## tetragonal SrPdNiBiSb (space group P4/nmm)
PBEsol results
V/N: 22.3 Å³/atom

## monoclinic Ba2LaIrO6 (space group C2/m), +1% biaxial (001) strain at constant perpendicular cell length
HSE06 results
largest local spin magnetic moment μ_spin: 1.297 μB

## orthorhombic Sr4Sn3Si (space group Pmm2)
PET-MAD-S 1.6 (machine-learned potential) results
modulus of rigidity (Hill average): 23.97 GPa
Hill Young's modulus EH: 58.67 GPa
Hill-averaged Poisson ratio: 0.224
polycrystalline longitudinal sound velocity: 3.821 km s⁻¹
speed of sound (shear waves, polycrystal): 2.280 km s⁻¹
θD from elastic constants: 234.1 K

## tetragonal FeNi2Al4 (space group I4/mmm)
r²SCAN results
density: 5.043 g/cm^3
avg. NN distance rNN: 2.468 Å
cell parameter a: 5.655 Å
c: 5.790 Å
average distance from the Ni site to its 8 nearest neighbors: 2.468 Å

## monoclinic HfZrCo2B6 (space group C2/m)
PBEsol results
remark: without LO-TO splitting
highest optical phonon frequency at Γ: 822 1/cm

## orthorhombic TaWCo3Ni3 (space group Amm2)
PBEsol+SOC results
theoretical band gap: 0.00 eV

## W4Ge3Si5 (space group Cm)
PET-MAD-S 1.6 (machine-learned potential) results
bulk modulus B0: 189 GPa

## B19 MoPt, +1.5% isotropic strain within the (001) plane
HSEsol results
average DOS within approximately ±0.2 eV of the Fermi level: 0.481 states/eV per atom
mean Fermi speed: 4.913 10⁵ m/s

## trigonal NiAg2CuAl4 (space group P3m1)
PET-OMat-S (machine-learned potential) results
C44: 31.89 GPa
Hill-averaged Poisson ratio: 0.337
polycrystalline longitudinal sound velocity: 5.157 km s⁻¹
speed of sound (shear waves, polycrystal): 2.555 km s⁻¹
θD from elastic constants: 343.9 K

## Co5PtCu (space group I4mm)
SevenNet-0 (machine-learned potential) results
lowest Γ-point phonon frequency excluding acoustic modes (imaginary reported as negative): 51.77 1/cm

## triclinic Zn3SnHg2S6 (space group P1)
r²SCAN results
bulk modulus B0: 59 GPa

## rhombohedral In3GaAl3N7 (space group R3m)
PET-OMAD-S+D3(BJ) (machine-learned potential) results
modulus of rigidity (Hill average): 72.36 GPa
Hill Young's modulus EH: 189.7 GPa
C11: 277.3 GPa
C12: 110.8 GPa
C13: 95.06 GPa
C33: 352.8 GPa

## tetragonal Na2LiSbTe4 (space group I-4)
LDA results
remark: doubtful: the gap is so narrow that the bands may be inverted
effective mass of electrons: 0.77 m_0

## tetragonal TaPt6Pb (space group P4/mmm)
HSE06 results
theoretical band gap: 0.00 eV

## monoclinic C7H5N (benzonitrile) (space group Pc)
HSE06+D3 results
cell parameter a: 3.879 Å
lattice parameter b: 5.917 Å
c: 12.07 Å
density: 1.245 g/cm^3
avg. NN distance rNN: 1.135 Å
β angle of the conventional unit cell: 96.89 degrees
measured: a = 3.829, b = 6.033, c = 12.139 Å (single crystal, 135 K, single-crystal X-ray diffraction, on the paper's own axes)

## orthorhombic Na6O2ClBr (space group Cmmm)
PBEsol results
theoretical smallest direct gap: 1.977 eV

## rhombohedral HgCd3Se2Te2 (space group R3m), -1% isotropic strain within the (10-10) plane
r2SCANh results
theoretical band gap: 0.70 eV

## trigonal Zr6Ge2N (space group P-31m), +1% isotropic strain within the (11-20) plane
HISS results
average DOS within approximately ±0.2 eV of the Fermi level: 0.558 states/eV per atom
elastic strain energy: 1.505 meV/atom
average in-plane stress (σxx + σyy)/2 (tensile > 0): 1.378 GPa

## Sc2BiSb (space group P3m1), P3m1 order with 12% unlike pairs
r²SCAN results
density: 6.558 g/cm^3
avg. NN distance rNN: 2.973 Å
cell parameter a: 4.214 Å
c: 27.71 Å

## triclinic CrPtF6 (space group P-1), ferromagnetic (100) planes stacked antiferromagnetically
r²SCAN results
magnetic moment: 0.12 μB per atom

## MgV2Se4 (space group C2/m)
PET-OMat-S (machine-learned potential) results
formation energy from the elements: -0.84 eV per atom

## monoclinic La4As2SbBi (space group P2/m), [100] axis strained uniaxially by -1.2%
PET-OMAD-S (machine-learned potential) results
V/N: 31.8 Å³/atom

## tetragonal BaCuO2 (barium cuprate) (space group P4/nmm)
PBEsol+SOC results
average DOS within approximately ±0.2 eV of the Fermi level: 0.614 states/eV per atom
largest local spin magnetic moment μ_spin: 0.140 μB
max. abs. orbital moment on a single atom: 0.015 μB

## monoclinic C3Si7 (space group Cm), +2.4% isotropic strain within the (001) plane
r²SCAN results
theoretical band gap: 0.00 eV

## Sr2YBiO2Te3 (space group Cm)
PBEsol results
theoretical smallest direct gap: 1.700 eV

## Mg3SSe2 (space group P3m1)
PBEsol results
bulk modulus B0: 51 GPa

## cubic Co21Ga2B6 (space group Fm-3m), under 4 GPa pressure
PBEsol results
V/N: 9.4 Å³/atom

## BaO6Br2 (space group C2/c)
PBEsol results
modulus of rigidity (Hill average): 14.23 GPa
Hill Young's modulus EH: 34.93 GPa
Hill-averaged Poisson ratio: 0.227
polycrystalline longitudinal sound velocity: 3.149 km s⁻¹
speed of sound (shear waves, polycrystal): 1.871 km s⁻¹

## orthorhombic Ge2Sn2Se3Te (space group Amm2)
rVV10 results
effective mass of electrons: 0.26 m_0

## C12H4F4Cl2Se2 (space group P-1), -1.5% uniaxial strain along [010], other dimensions held
r2SCAN+D3(BJ) results
remark: doubtful
hole effective mass (harmonic mean over directions): 1.026 m_0

## tetragonal Sr6AgIn (space group I4/mmm), [110] axis strained uniaxially by -0.75%
MACE-MPA-0 (machine-learned potential) results
V/N: 43.3 Å³/atom

## LaLuTa2N4O2 (space group Fmm2)
r²SCAN results
formation energy from the elements: -2.16 eV per atom